* TaIrCoNi intermetallic (space group I-4m2, tetragonal), cell parameters taken from TaIrPtNi: optB86b-vdW magnetic moment 0.25 Bohr magnetons per atom
* Fe7Ni (space group Im-3m): WC magnetic moment 2.21 Bohr magnetons per atom
* CoPtCu10 intermetallic (space group C2/m, monoclinic), 1.5 GPa: GGA-PBEsol magnetic moment 0.10 Bohr magnetons per atom
* Co2NiRu5 intermetallic (space group I4/mmm, tetragonal): r²SCAN magnetic moment 0.44 Bohr magnetons per atom
* cobalt gallium germanide (Co3Ga2Ge) (space group Cmmm, orthorhombic): LDA magnetic moment 0.23 Bohr magnetons per atom
* GdFe2Si2 (space group I4/mmm): mBEEF magnetic moment 0.27 Bohr magnetons per atom
* Mn3Ga (space group Fm-3m): LDA (remark: not the ground state) magnetic moment 1.60 Bohr magnetons per atom [experimental value: Mn3Ga (cubic D0_3, Fm-3m): saturation moment per atom 0.133 μB (film, 300 K, on V-buffered MgO, possible atomic disorder)]
* La2Mn2O3Te2 (space group Immm, orthorhombic): optB86b-vdW magnetic moment 0.00 Bohr magnetons per atom
* Co4CuAgAl4 intermetallic (space group Pm, monoclinic): r²SCAN magnetic moment 0.58 Bohr magnetons per atom
* AgPtNiZn intermetallic (space group I-4m2, tetragonal), cell parameters taken from MgPtNiZn: v2-sregTM magnetic moment 0.00 Bohr magnetons per atom
* zirconium vanadium bromide (ZrVBr6) (space group P-31m, trigonal), 1.5 GPa: HISS magnetic moment 0.00 Bohr magnetons per atom
* chromium iron cobalt germanide (CrFeCoGe) (space group F-43m, cubic): r²SCAN (remark: doubtful: the cells may be in different spin or electronic states, so their differences needn't come from the stated change) magnetic moment 1.65 Bohr magnetons per atom [experimental value: saturation moment per atom 0.75 μB (polycrystal, 5 K, M(H) in a PPMS)]
* Co4PtNi intermetallic (space group P6/mmm, hexagonal), 3 GPa: r²SCAN magnetic moment 1.51 Bohr magnetons per atom
* manganese cobalt germanide (MnCo2Ge) (space group Fm-3m, cubic), -4.5% (001) biaxial strain, out-of-plane dimension fixed: r²SCAN+rVV10 magnetic moment 1.25 Bohr magnetons per atom [experimental value: unstrained MnCo2Ge (Fm-3m): saturation moment per atom 1.278 μB (saturation magnetisation)]
* manganese telluride (MnTe) (space group P4_2/mnm, tetragonal): LDA (remark: not the ground state) magnetic moment 2.47 Bohr magnetons per atom
* CrAu5 (space group Cmmm), -0.75% biaxial strain in the (001) plane: r²SCAN+rVV10 magnetic moment 0.00 Bohr magnetons per atom
* Gd3CoSn intermetallic (space group Pm-3m, cubic): PBEsol+SOC magnetic moment 4.28 Bohr magnetons per atom
* Ti3PdAg2 (space group P4/mmm): r²SCAN magnetic moment 0.51 Bohr magnetons per atom
* ZrCrAu8 intermetallic (space group P4/m, tetragonal), cell parameters taken from ZrTiAu8: r²SCAN+rVV10 magnetic moment 0.36 Bohr magnetons per atom
* vanadium tin oxide (VSnO2) (space group R-3m, rhombohedral): HSE magnetic moment 0.49 Bohr magnetons per atom
* vanadium ruthenium silicide (VRu2Si) (space group Fm-3m, cubic), 5 GPa: r²SCAN (remark: not the ground state) magnetic moment 0.25 Bohr magnetons per atom
* CeZrPd2Sb2 (space group C2/m), +3% uniaxial strain along [11-20]: r²SCAN magnetic moment 0.00 Bohr magnetons per atom
* TaVMn4Ga2 (space group I4/mmm): PBEsol+SOC (remark: doubtful: the result may owe much to the strain of another method's geometry) magnetic moment 0.59 Bohr magnetons per atom
* titanium iron sulfide (Ti2Fe3S4) (space group Cm, monoclinic): r²SCAN (remark: doubtful) magnetic moment 0.88 Bohr magnetons per atom